Simulation summary

Calculations on Ti2N (dititanium nitride) in Pnma with r²SCAN yield a calculated density of 4.93 g/cm³, an energy relative to competing phases of 14 meV per atom, an atomisation energy per atom of 6.16 eV atom⁻¹ and a N(EF) of 0.49 per eV per atom. Measurements on Ti2N (P42/mnm) find a density of 4.913 g/cm³ (X-ray density).
Calculations on GdNaRb2F6 in I4/m with r²SCAN+rVV10 yield a cell volume per atom of 17.2 Å^3/atom.
Calculations on MnSbOF3 in P-1 with r²SCAN+rVV10 yield an enthalpy of formation of -2.33 eV atom⁻¹.
Calculations on BaCoF4 in Cmc21 with r²SCAN+U yield a calculated density of 5.04 g/cm³. Experimentally, it has a density of 4.98 g/cm³ (single crystal).
With r²SCAN, we obtain for Ba2Pd4GaSn in Pmm2 an enthalpy of formation of -0.74 eV atom⁻¹.
With GGA-PBE, we obtain for Ba2CaWO6 (barium calcium tungstate) in C2/m a magnetic moment per atom of 0.00 μ_B/atom.
With r²SCAN+U, we obtain for Sn2CrBa3O9 in C2/m a cell volume per atom of 13.4 Å^3/atom.
Calculations on PbCl2-type barium fluoride with HSE yield a computed smallest direct gap of 9.11 eV, a calculated density of 5.34 g/cm³ and an energy relative to competing phases of 40 meV per atom. When it is measured, the density is 5.409 g/cm³ (orthorhombic). When BaF2 (Fm-3m) is measured, the smallest direct gap is 11.0 eV (far-UV reflectance).
With r²SCAN, we obtain for Rh8Zn in I4/mmm a calculated density of 11.90 g/cm³, an energy relative to competing phases of 58 meV per atom, an atomisation energy per atom of 5.04 eV atom⁻¹ and a N(EF) of 1.25 per eV per atom.
Calculations on Re3Nb3Rb2Te6 in P-6 with HSE yield a computed smallest direct gap of 1.17 eV.
Calculations on K3AsTe4 in Pnma with r²SCAN+rVV10 yield a cell volume per atom of 38.5 Å^3/atom.
Calculations on Mn2NiNaO6 in Cm with GGA-PBE yield a calculated density of 3.88 g/cm³, an energy relative to competing phases of -14 meV per atom and an atomisation energy per atom of 4.76 eV atom⁻¹.
With r²SCAN+U, we obtain for CrCoNaF6 in R3 a maximum magnetic moment on an individual atom of 2.64 Bohr magnetons, a volume magnetization μ0M of 0.62 T and a ferromagnetic stabilization energy relative to the lowest competing magnetic order of 2.1 meV per magnetic atom.
With r²SCAN, we obtain for BeSiN2 (beryllium silicon nitride) in R3m a magnetic moment per atom of 0.00 μ_B/atom.
Calculations on PbCuO2 in P4/nmm with r²SCAN+rVV10 yield a cell volume per atom of 14.0 Å^3/atom.
Calculations on Au2Rb3Br in Cmmm with r²SCAN yield a cell volume per atom of 39.1 Å^3/atom.
Calculations on CsBr in Cmcm with GGA-PBE yield an enthalpy of formation of -1.77 eV atom⁻¹. In the lab, CsBr (CsCl type, Pm-3m) shows a formation enthalpy of -94.3 kcal/mol (298 K).
Calculations on Cu2GaAlS4 in P-42c with r²SCAN yield a calculated density of 3.96 g/cm³, an energy relative to competing phases of 7 meV per atom and an atomisation energy per atom of 4.09 eV atom⁻¹.
With r²SCAN, we obtain for BeCrTiB in Pmmn a bulk modulus K of 155 GPa.
With GGA-PBE, we obtain for CuLiCl2 in I-42d a computed band gap Eg of 1.86 eV.
Calculations on FeGdSi in P4/nmm (wavelength: 633, thickness: 10) with r²SCAN, for the best-conducting or the mean polarisation yield a lowest plasmon energy for the electric field along the most conductive direction or averaged over directions of 15.90 eV.
Calculations on TlCu2O4 in I41/a with GGA-PBE yield a calculated density of 8.19 g/cm³, an energy relative to competing phases of 2 meV per atom, an atomisation energy per atom of 3.64 eV atom⁻¹ and a N(EF) of 0.48 per eV per atom.
With r²SCAN, we obtain for Ni12P5 in I4/m a calculated density of 7.79 g/cm³, an energy relative to competing phases of -2 meV per atom, an atomisation energy per atom of 4.77 eV atom⁻¹ and a N(EF) of 0.55 per eV per atom. In the lab, Ni12P5 (I4/m) shows a density of 7.64 g/cm³ (X-ray).
Calculations on Zn2Ni3Lu in P6/mmm with r²SCAN yield a magnetic moment per atom of 0.00 μ_B/atom.
Calculations on CrF2 (chromium difluoride) in Pbca with r²SCAN+U+rVV10 yield a magnetic moment per atom of 1.33 μ_B/atom.
With GGA-PBEsol, we obtain for Sn3CdCa5 in R-3m a calculated density of 4.16 g/cm³ and a N(EF) of 0.74 per eV per atom.
Calculations on nitratine (sodium nitrate) in R-3c with r²SCAN+rVV10 yield a cell volume per atom of 11.8 Å^3/atom. Measurements on NaNO3 (R-3c) find a volume of 12.28 Å³/atom (diffraction).
With r²SCAN+rVV10, we obtain for La2GeBr2 in P-3m1 a calculated density of 5.09 g/cm³, an energy relative to competing phases of -6 meV per atom and an atomisation energy per atom of 4.83 eV atom⁻¹.
With r²SCAN+rVV10, we obtain for Rb2CuCl4 in Cmce an enthalpy of formation of -1.69 eV atom⁻¹.
Calculations on Cs2Se5 in P212121 (no spin) with r²SCAN+rVV10 yield a calculated density of 4.36 g/cm³ and an atomisation energy per atom of 2.86 eV atom⁻¹.
Calculations on MnCrNa2As2 in Pccm with r²SCAN yield a calculated density of 4.18 g/cm³, an energy relative to competing phases of 18 meV per atom, an atomisation energy per atom of 2.98 eV atom⁻¹ and a N(EF) of 0.47 per eV per atom.
Calculations on Cu5K2S5 in P3m1 with the learned potential PET-MAD, at its own relaxed structure and not DFT's yield a volume V after geometry optimisation with a machine-learned force field of 18.91 Å^3/atom, a formation energy ΔEf with structures relaxed and evaluated by a machine-learned interatomic potential of -0.555 eV atom⁻¹ and a machine-learned force field energy above the hull of competing phases at MLFF-optimised geometries of 80 meV per atom.